First-principles data

When CoInNiSb (space group No. 51) (+3% equibiaxial strain in (100)) is calculated with r2SCAN, the density of states within about 0.2 eV of the Fermi energy is 0.548 states/eV per atom, the spin polarisation of the electronic states near the Fermi level is -21.80 % and the maximum atom-resolved spin moment is 1.292 μB.
We ran r2SCAN on C3Nb2Zr2 (space group No. 12) and found that its density of states within about 0.2 eV of the Fermi energy is 0.299 states/eV per atom.
When Fe2Sn4Zn (space group No. 166) is calculated with AM05 (remark: not the ground state), the density of states within about 0.2 eV of the Fermi energy is 1.101 states/eV per atom, the spin polarisation of the electronic states near the Fermi level is -59.66 % and the maximum atom-resolved spin moment is 1.655 μB.
When Co2RhTi (space group No. 123) is calculated with mBEEF (remark: doubtful: a missing or small moment may come from starting with too little spin, or none), the density of states within about 0.2 eV of the Fermi energy is 0.862 states/eV per atom and the mean Fermi speed is 3.281 10⁵ m/s.
When Pt4CuZn3 (space group I4/mmm) is calculated with PBEsol, the density of states within about 0.2 eV of the Fermi energy is 0.273 states/eV per atom, the VRH shear modulus G is 69.92 GPa, the Young's modulus (Voigt–Reuss–Hill average) is 188.7 GPa, the C11 is 290.6 GPa, the C12 is 167.6 GPa and the C13 is 185.5 GPa.
When Cu4AgAl5 (space group P4/mmm) (on the lattice of Cu4NiAl5) is calculated with AM05, the density of states within about 0.2 eV of the Fermi energy is 0.317 states/eV per atom.
We ran LAK on AuCdGe2Sr (space group No. 119) and found that its density of states within about 0.2 eV of the Fermi energy is 0.216 states/eV per atom.
When AgCu5Ni (space group No. 160) (+2% equibiaxial strain in (0001)) is calculated with r²SCAN+rVV10, the density of states within about 0.2 eV of the Fermi energy is 0.430 states/eV per atom.
We ran PBEsol on Al2NiRu4W (space group No. 166) (+1.2% equibiaxial strain in (10-10)) and found that its density of states within about 0.2 eV of the Fermi energy is 0.714 states/eV per atom, its strain energy is 5.361 meV per atom and its mean in-plane stress (negative in compression) is 5.245 GPa.
When CuTiZr (space group No. 129) is calculated with LAK, the density of states within about 0.2 eV of the Fermi energy is 0.530 states/eV per atom.
When As2Ga3InN2 (space group No. 8) (pressurized to 3 GPa) is calculated with vdW-DF-cx, the density of states within about 0.2 eV of the Fermi energy is 0.076 states/eV per atom.
We ran HSE06 on LaRuSi2 (space group No. 63) and found that its density of states within about 0.2 eV of the Fermi energy is 0.325 states/eV per atom.
We ran HSE12 on Zr3CP (space group Cmcm) and found that its density of states within about 0.2 eV of the Fermi energy is 0.296 states/eV per atom.
We ran r²SCAN-L on LiYbSi (space group P-6m2) and found that its density of states within about 0.2 eV of the Fermi energy is 0.522 states/eV per atom.
When Cu2Ti3W (space group No. 123) is calculated with LDA, the density of states within about 0.2 eV of the Fermi energy is 1.193 states/eV per atom.
When AgAuIn2 (space group No. 156) (pressurized to 1 GPa) is calculated with TPSS (remark: doubtful: the cell's symmetry or starting geometry may have kept it from a lower structure), the density of states within about 0.2 eV of the Fermi energy is 0.347 states/eV per atom and the mean Fermi speed is 9.511 10⁵ m/s.
We ran MS-PBEl on Be2CdTe3 (space group No. 139) and found that its density of states within about 0.2 eV of the Fermi energy is 0.313 states/eV per atom.
When MoRu6Co3 (space group P3m1) (+2% biaxial strain in the (10-10) plane) is calculated with r2SCAN, the density of states within about 0.2 eV of the Fermi energy is 0.885 states/eV per atom, the spin polarisation of the electronic states near the Fermi level is -20.57 %, the maximum atom-resolved spin moment is 1.987 μB, the strain energy is 14.67 meV per atom and the mean in-plane stress (negative in compression) is 8.705 GPa.
We ran PBEsol on ZrGa2-type Al2Ti and found that its density of states within about 0.2 eV of the Fermi energy is 0.445 states/eV per atom.
As measured, Cu2Si2U (I4/mmm) has an ordered moment of 2 μB (for U, neutron powder diffraction). We ran HSE06 on Cu2Si2U (space group No. 129) and found that its density of states within about 0.2 eV of the Fermi energy is 0.249 states/eV per atom, its spin polarisation of the electronic states near the Fermi level is 24.77 % and its maximum atom-resolved spin moment is 2.009 μB.
We ran HSE06 on Lu2ZnNi2 (space group Immm) (-4.5% uniaxial strain along [100], other dimensions held) and found that its density of states within about 0.2 eV of the Fermi energy is 0.478 states/eV per atom, its strain energy is 19.30 meV per atom and its tension-positive uniaxial stress is -8.098 GPa.
We ran r2SCAN on CCr4Cu2N (space group No. 25) (+1.5% axial strain in the [001] direction) (remark: doubtful) and found that its density of states within about 0.2 eV of the Fermi energy is 0.697 states/eV per atom, its spin polarisation of the electronic states near the Fermi level is -13.96 % and its maximum atom-resolved spin moment is 2.494 μB.
We ran BEEF-vdW on NiSi3TiW (space group No. 38) and found that its density of states within about 0.2 eV of the Fermi energy is 0.516 states/eV per atom.
When Mo3Nb2 (space group No. 166) is calculated with HSE03, the density of states within about 0.2 eV of the Fermi energy is 0.459 states/eV per atom.